Calculated properties

SnSi5 [P21/m] | r²SCAN | volumetric mass density 3.228 g/cm^3 | mean nearest-neighbor separation 2.384 Å | cell parameter a 5.624 Å | b-axis length 3.970 Å | lattice constant c 11.94 Å | cell angle beta (conventional cell) 90.07 degrees
HfTa4C5 [Immm] | r²SCAN | N(E) within ~0.4 eV of EF 0.283 states/eV per atom
Pt6Li3Pd [Pm] | GGA-PBEsol | V/N 14.1 A^3/atom
NiSi, (001) slab, thickness ≈ 11 Å, Pt substituted for the outermost Ni | GGA-PBE | mean nearest-neighbor separation 2.365 Å | vertical height h between the lowest and highest atoms 10.19 Å | dNN between a substituted site and the rest of the film 2.345 Å
LaSc₂BiO₆ [R3], neutral vacancy on the scandium sublattice (site 2 of 2), supercell of 30 atoms | GGA-PBEsol | mean radial shift ⟨Δr⟩ of the defect's first neighbours (negative if inward) 0.278 Å | largest displacement magnitude among host-lattice atoms 0.498 Å
Nb₄CN₂ [I-4m2], (100) slab, 6.6 Å thin film | PET-OMat-S (machine-learned potential) | surface energy γ 1.47 J/m2
Hf₂TiSnS₈ [P2/m], two-dimensional (2D) nanosheet, 1-layer-thick film | PBE+D3(BJ) | CBM depth below vacuum 5.74 eV
CuSnO₂ [P4mm] | MACE-MPA-0 (machine-learned potential) (remark: doubtful: it includes the strain energy of another functional's geometry) | heat of formation -0.95 eV/atom
alpha-Co [P6₃/mmc] | SevenNet-l3i5 (machine-learned potential) | V/N 10.8 A^3/atom [expt.: volume 11.08 Å³/atom (diffraction)]
Ge₂SiC [P3m1], neutral carbon interstitial, 36-site supercell, all Δμ = 0 relative to the elemental phases | LDA (remark: doubtful: it includes the strain energy of another functional's geometry) | E_f 2.25 eV
ordered As₂S₁.₅Se₁.₅ [Cm], two-dimensional (2D) nanosheet, 1-layer-thick film | r²SCAN+rVV10 | computed direct gap Eg,dir 1.277 eV
MgMn₆Sn₃Ge₃ [P-6m2] | GGA-PBEsol | V/N 15.4 A^3/atom